Simulation summary

Ca2Pd3Au in R-3m, #166, neutral Ca_Au defect, supercell size: 24 atoms by rMS-RPBEl => mean density of states in a window of roughly ±0.4 eV centred on EF 0.412 states/eV per atom
Sc3FeIn3Ge2 in P-62m, #189 by PBEsol => bulk modulus 95 GPa
Tl2Hg3Se4 in C2/c, #15, S_Se defect (site 1 of 2), site fraction 1/16 by r2SCAN => substitutional energy 0.06 eV
KCl3 in P-1, (001) surface, 22.8 Å film by GW (G₀W₀@r2SCAN) => calculated band gap 5.79 eV
RbInP in C2/m, #12 by PBEsol (remark: doubtful) => electron effective mass 0.21 m_e
Mn2Pt6Ni in Fmmm, #69, (001) slab, 11.6 Å thick film by r2SCAN (remark: not the ground state) => mean density of states in a window of roughly ±0.2 eV centred on EF 0.759 states/eV per atom, spin polarization around the Fermi energy -7.07 %, largest single-site spin moment (m_max) 4.276 μ_B
Rb4CdP2 in R-3m, #166 by PBEsol+D3(BJ) => direction-averaged hole mass mh (harmonic mean) 1.684 m_e, arithmetic mean of the Voigt and Reuss shear moduli 9.19 GPa, polycrystalline Young's modulus (Hill) 24.06 GPa, second-order elastic constant C11 35.94 GPa, second-order elastic constant C12 15.86 GPa, second-order elastic constant C13 10.64 GPa
Mn2CoSn in F-43m, #216, Ni_Mn defect (next to 4 Co and 4 Mn), site fraction 1/16 by r2SCAN => mean density of states in a window of roughly ±0.4 eV centred on EF 0.672 states/eV per atom, spin polarization around the Fermi energy -50.75 %, net magnetic moment of the simulation cell (spin only) 61.82 μ_B, largest single-site spin moment (m_max) 3.579 μ_B
Mg2Pd in I4/mcm, #140, (100) slab, 6.3 Å thick film by mBEEF => vacuum work function 3.46 eV
ScCo2Sn in P4/mmm, #123 by HSE06 => V/N 15.4 Å^3/atom [expt.: ScCo2Sn (Fm-3m): volume 14.81 Å³/atom (diffraction)]
Pd3ZnO6 in Cmmm, #65 by r2SCAN => unit-cell parameter a 7.118 Å, b-axis lattice constant 9.904 Å, unit cell dimension c 3.112 Å
ScZrZn2, film with its surfaces parallel to the (010) planes, film thickness ~14 Å, {110}-oriented with respect to the parent cubic axes, Y in place of the outermost Sc by PBEsol => mean density of states in a window of roughly ±0.2 eV centred on EF 0.854 states/eV per atom